Computed values

## A15 V3Pt (space group Pm-3n), +1.5% uniaxial strain along [110]
CHGNet 0.3.0 (machine-learned potential) results
remark: without LO-TO splitting
highest zone-center phonon frequency: 183 cm-1

## InGaS2 (space group R3m), +0.5% uniaxial strain along [0001]
PET-OMat-S+D3(BJ) (machine-learned potential) results
remark: without LO-TO splitting
highest zone-center phonon frequency: 330 cm-1

## ScIrGa2 (space group Cmcm), at p = 6 GPa
hybrid DFT (HSE06) results
remark: without LO-TO splitting
highest zone-center phonon frequency: 252 cm-1

## Ca2SF2 (space group P-3m1), +3% [0001]/[1-100] shear strain
PET-OMat-S (machine-learned potential) results
remark: without LO-TO splitting
highest zone-center phonon frequency: 319 cm-1

## mercury(II) cyanamide (space group P2_1/c), uniaxially strained by +2.4% along [001], zero transverse strain
rVV10 results
remark: without LO-TO splitting
highest zone-center phonon frequency: 2024 cm-1

## Li2H6PtO6 (space group P-3), -2.25% biaxial strain in the (0001) plane, other dimensions held
rVV10 results
remark: without LO-TO splitting
highest zone-center phonon frequency: 3391 cm-1

## Y3LuO6 (space group P3m1)
DFT (PBEsol) results
remark: without LO-TO splitting
highest zone-center phonon frequency: 554 cm-1

## PtNi2Al3 (space group P4/mmm)
hybrid DFT (HSE06) results
remark: without LO-TO splitting
highest zone-center phonon frequency: 342 cm-1

## WNi2 (space group Immm)
DFT (PBEsol) results
remark: without LO-TO splitting
highest zone-center phonon frequency: 269 cm-1

## KAuSe2 (space group P4/mbm), (100)-plane biaxial strain: -3%
HISS results
remark: without LO-TO splitting
highest zone-center phonon frequency: 252 cm-1
expt.: unstrained KAuSe2 (P4/mbm): highest zone-centre phonon = 231 cm⁻¹ (far-infrared absorption)

## NiGa (space group Cmcm)
HISS results
remark: without LO-TO splitting
highest zone-center phonon frequency: 266 cm-1

## TiSHI (space group R3m)
DFT (LDA) results
remark: without LO-TO splitting
highest zone-center phonon frequency: 1032 cm-1

## CdI2-type silicon disulfide, uniaxially strained by +1% along [11-20], zero transverse strain
PET-OMat-S+D3(BJ) (machine-learned potential) results
remark: without LO-TO splitting
highest zone-center phonon frequency: 569 cm-1
expt.: unstrained SiS2 (bulk chain structure of edge-sharing tetrahedra, Ibam): highest zone-centre phonon = 630 cm⁻¹ (Raman)

## Li2BeSnSe4 (space group I-4)
DFT (PBEsol) results
remark: without LO-TO splitting
highest zone-center phonon frequency: 484 cm-1

## CdZn3S4 (space group P-4m2)
DFT (PBEsol) results
remark: without LO-TO splitting
highest zone-center phonon frequency: 324 cm-1

## Ti2MoGe2 (space group C2/m)
PET-MAD-S 1.6 (machine-learned potential) results
remark: without LO-TO splitting
highest zone-center phonon frequency: 306 cm-1

## ZrAuZn2 (space group P4/mmm)
PET-OMAD-S (machine-learned potential) results
remark: without LO-TO splitting
highest zone-center phonon frequency: 219 cm-1

## Be2ZnCdS4 (space group Pc)
SevenNet-0 (machine-learned potential) results
remark: without LO-TO splitting
highest zone-center phonon frequency: 536 cm-1

## L12 Pt3Ti (space group Pm-3m)
hybrid DFT (HSE06) results
remark: without LO-TO splitting
highest zone-center phonon frequency: 174 cm-1

## Hf2ZrN (space group Immm)
DFT (r2SCAN) results
remark: without LO-TO splitting
highest zone-center phonon frequency: 553 cm-1

## D03 trimanganese silicide, uniaxially strained by -3.6% along [001], zero transverse strain
PET-OMat-S (machine-learned potential) results
remark: without LO-TO splitting
highest zone-center phonon frequency: 382 cm-1

## Cs2KMoBr6 (space group Fm-3m), in the Cs2KMoCl6 lattice
MACE-MPA-0 (machine-learned potential) results
remark: without LO-TO splitting
highest zone-center phonon frequency: 260 cm-1

## GaAl3AsSb3 (space group P3m1)
DFT (PBEsol) results
remark: without LO-TO splitting
highest zone-center phonon frequency: 348 cm-1

## W2IrNi (space group Pmm2), under uniaxial strain of +3% in the [100] direction
DFT (PBEsol) results
remark: without LO-TO splitting
highest zone-center phonon frequency: 228 cm-1

## TaRhPt2 (space group P4/mmm)
DFT (LDA) results
remark: without LO-TO splitting
highest zone-center phonon frequency: 206 cm-1

## CaYPS (space group R3m)
DFT (PBEsol) results
remark: without LO-TO splitting
highest zone-center phonon frequency: 297 cm-1

## SrAuP (space group P6_3/mmc)
DFT (PBEsol) results
remark: without LO-TO splitting
highest zone-center phonon frequency: 230 cm-1

## W2AuPd3 (space group Pmm2), under uniaxial strain of +2.4% in the [001] direction
DFT (PBEsol) results
remark: without LO-TO splitting
highest zone-center phonon frequency: 215 cm-1

## B3PAsSb (space group P3m1)
DFT (r2SCAN) results
remark: without LO-TO splitting
highest zone-center phonon frequency: 780 cm-1

## CdZnSSe (space group P3m1), -2.4% (0001) biaxial strain, out-of-plane dimension fixed
DFT (PBEsol) results
remark: without LO-TO splitting
highest zone-center phonon frequency: 348 cm-1

## A15 Cr3Pt, at p = 4.5 GPa
DFT (PBEsol) results
remark: without LO-TO splitting
highest zone-center phonon frequency: 264 cm-1

## Cu2GaBS4 (space group I-4)
PET-OMAD-S (machine-learned potential) results
remark: without LO-TO splitting
highest zone-center phonon frequency: 610 cm-1